## HfSe (space group P-6m2)
r²SCAN+rVV10 results
average volume per atom: 19 A^3/atom

## CrIrO4 (space group Cmmm)
r²SCAN+U results
average volume per atom: 10 A^3/atom

## Ba2IInO3 (space group P4/nmm)
r2SCAN meta-GGA results
average volume per atom: 22 A^3/atom

## BiSbO4 (space group P21/c)
r2SCAN meta-GGA results
average volume per atom: 13 A^3/atom
experiment: BiSbO4 (C2/c): volume = 12.86 Å³/atom (293 K, diffraction)

## GaGeMn (space group P4/nmm)
r2SCAN meta-GGA results
average volume per atom: 16 A^3/atom

## BaYCuTe3 (space group Cmcm)
HSE06 hybrid DFT results
average volume per atom: 31 A^3/atom
experiment: volume = 30.44 Å³/atom (diffraction)

## CrNaTe2 (space group P-3m1)
r2SCAN meta-GGA results
average volume per atom: 26 A^3/atom

## rocksalt BaPo
r²SCAN+rVV10 results
average volume per atom: 46 A^3/atom

## ThSnGe (space group Cmcm)
r²SCAN+rVV10 results
average volume per atom: 26 A^3/atom

## I4MgRb2 (space group I4/mmm)
r²SCAN+rVV10 results
average volume per atom: 43 A^3/atom

## AlN2Zr4 (space group P63/mmc)
revTPSS results
average volume per atom: 16 A^3/atom

## O31SeSn16 (space group Fmm2)
r²SCANh results
average volume per atom: 12 A^3/atom

## ThCr2Si2-type Co2Si2Sr
r2SCAN meta-GGA results
average volume per atom: 17 A^3/atom

## N3UZr2 (space group Pnma)
r2SCAN meta-GGA results
average volume per atom: 13 A^3/atom

## antiperovskite Fe3RhN (space group Pm-3m)
r2SCAN meta-GGA results
average volume per atom: 11 A^3/atom

## ordered Mg0.25Cd0.75S (space group P-43m)
HSE06 hybrid DFT results
average volume per atom: 25 A^3/atom

## RbBaVS4 (space group P21/m)
r²SCAN+rVV10 results
average volume per atom: 28 A^3/atom

## Mg2O8Ti3 (space group P63mc)
r²SCANh results
average volume per atom: 11 A^3/atom

## NdCo9Ga4 (space group I4/mcm)
r2SCAN meta-GGA results
average volume per atom: 13 A^3/atom

## C2GaZr3 (space group P63/mmc)
r2SCAN meta-GGA results
average volume per atom: 16 A^3/atom

## La16NiSi11 (space group P-4)
r2SCAN meta-GGA results
average volume per atom: 29 A^3/atom

## Al15O40RhTi8 (space group Cm)
r2SCAN meta-GGA results
average volume per atom: 10 A^3/atom

## stillwellite-type BGeO5Pr (space group P31)
HSE06 hybrid DFT results
average volume per atom: 12 A^3/atom

## La2OSe2 (space group P21/c)
HSE06 hybrid DFT results
average volume per atom: 25 A^3/atom

## Ag16Be7Ge8S32Zn (space group I-4)
r²SCANh results
average volume per atom: 20 A^3/atom

## Cd2Co2In3Zr4 (space group P2/m)
r2SCAN meta-GGA results
average volume per atom: 20 A^3/atom

## HfSbTe (space group Immm)
r²SCAN+rVV10 results
average volume per atom: 25 A^3/atom

## CdCl2 (space group I-42d)
r²SCAN+rVV10 results
average volume per atom: 28 A^3/atom
experiment: CdCl2 (R-3m): volume = 24.94 Å³/atom (diffraction)

## La3P4Pd4 (space group Immm)
r2SCAN meta-GGA results
average volume per atom: 20 A^3/atom

## Ni13Zn3 (space group I4/mmm)
r2SCAN meta-GGA results
average volume per atom: 11 A^3/atom

## Si4TeS3 (space group Pmn21)
r²SCAN+rVV10 results
average volume per atom: 22 A^3/atom

## Co4FeTh (space group P-6m2)
r2SCAN meta-GGA results
average volume per atom: 14 A^3/atom